Computed values

Task: estimate the r2SCAN+rVV10 result for scheelite SrWO4 in I4_1/a, no. 88.
Answer: εs 8.7
In experiments on it, the static permittivity is 8.1 (scheelite, ceramic, microwave frequency).

Q: What does r²SCAN give for rock-salt AgCl in Fm-3m?
A: The εs is 10.9.
Experimentally, it has a static permittivity of 12.3 (at 2 MHz).

Task: estimate the HSEsol result for Be2(BO3)(OH) in Pbca, no. 61.
Answer: εs 4.6

Task: estimate the r²SCAN result for BaGa2Ge2O8 in P2_1/c, no. 14.
Answer: εs 7.2
In experiments on it, the static permittivity is 7 (P21/a, ceramic, at ~13 GHz, 98% dense).

Q: What does PBE0 give for LiFePO4 in Pnma, no. 62?
A: The εs is 8.7.

Q: What does RPBE give for brucite (Mg(OH)2) (remark: it relaxed far from the starting structure)?
A: The εs is 5.1.
Experimentally, Mg(OH)2 (P-3m1) has a static permittivity of 8.9 (brucite).

Q: What does r2SCANh give for CdSnP2 chalcopyrite?
A: The εs is 12.5.
As measured, it has a static permittivity of 11.8 (chalcopyrite).

Q: What does revPBE give for normal spinel MgAl2O4?
A: The εs is 8.9.
In experiments on it, the static permittivity is 8.6 (spinel, ceramic, plasma-sprayed free-standing coating, at 10 kHz).

Q: What does LDA give for rock-salt LiCl?
A: The εs is 10.4.
When LiCl (Fm-3m) is measured, the static permittivity is 11.95.

Task: estimate the r2SCANh result for zinc-blende ZnSe.
Answer: εs 9.1
In experiments on ZnSe (F-43m), the static permittivity is 9.1 (unclamped).

Task: estimate the r2SCAN, with HSE06's ε∞ result for LiGdF4 in I4_1/a, no. 88.
Answer: εs 8.0

Q: What does r2SCAN+D4, with HSE06's ε∞ give for BaSm2CuO5 in Pnma, no. 62?
A: The εs is 18.6.
In experiments on it, the static permittivity is 16.5 (at 9.9 GHz).

Q: What does HSE06+D3 give for hexagonal perovskite Ba5Nb4O15?
A: The εs is 50.9.
Experiment gives it a static permittivity of 38.4 (polycrystal, microwave TE011 resonance).

Q: What does r2SCAN0 give for cubic BAs?
A: The εs is 8.7.

Task: estimate the LDA result for TlCl in Pm-3m, no. 221.
Answer: εs 43.8
Experiment gives it a static permittivity of 32.6 (290 K).

Q: What does r2SCAN+rVV10 give for galena (PbS) in Fm-3m, no. 225?
A: The εs is 193.0.
Experiment gives it a static permittivity of 170 (rock salt, low-frequency).

Q: What does RPBE give for brown phase BaNd2CuO5?
A: The εs is 31.7.
In the lab, BaNd2CuO5 (P4/mbm) shows a static permittivity of 22.1 (ceramic, microwave frequency).

Task: estimate the RPBE result for α-Bi2Mo3O12 (remark: it relaxed far from the starting structure).
Answer: εs 18.2
As measured, Bi2Mo3O12 (P21/c) has a static permittivity of 19 (ceramic, at microwave frequency).

Task: estimate the PBE0 result for zinc-blende CdTe in F-43m, no. 216.
Answer: εs 10.1
In experiments on CdTe (F-43m), the static permittivity is 10.6.

Q: What does r2SCAN+rVV10, with HSE06's ε∞ give for Y3Fe5O12 in Ia-3d, no. 230?
A: The εs is 16.8.
As measured, it has a static permittivity of 16 (garnet, ceramic, at X-band).

Q: What does GGA-PBEsol give for BiMg2VO6 in Pnma, no. 62?
A: The εs is 13.4.

Task: estimate the r2SCANh result for β-GaS.
Answer: εs 7.4
In experiments on it, the static permittivity is 8.63 (average over crystal directions).

Q: What does r2SCAN0 give for B4C in Cm?
A: The εs is 7.3.
In the lab, B4C (rhombohedral, R-3m) shows a static permittivity of 10.

Task: estimate the r2SCAN+D3 result for α-TeO2.
Answer: εs 21.6
As measured, it has a static permittivity of 23.4 (single crystal, 298 K).